As measured, bulk GeP (C2/m) has a band gap of 0.9 eV. With r2SCAN+D3(BJ), we obtain for a two-dimensional crystal of rhombohedral GeP (germanium phosphide) (R-3m) (4-layer slab) a computed Eg (direct) of 1.475 eV.
With mBEEF, we obtain for the (100) tetragonal SrYSe2F surface (P4/nmm) (8.1-Å-thick slab) an ionisation energy of 5.05 eV.
Calculations on a neutral vacant In site (site 3 of 4) in monoclinic indium gallium phosphide In2GaP3 (Cm) (36-atom supercell) with r²SCAN yield an average outward movement of the atoms coordinating the defect site of -0.224 Å and a maximum host-atom displacement Δr_max of 0.344 Å.
Calculations on Ca2PN3 (Cmce) with TM yield a computed Eg (direct) of 2.678 eV.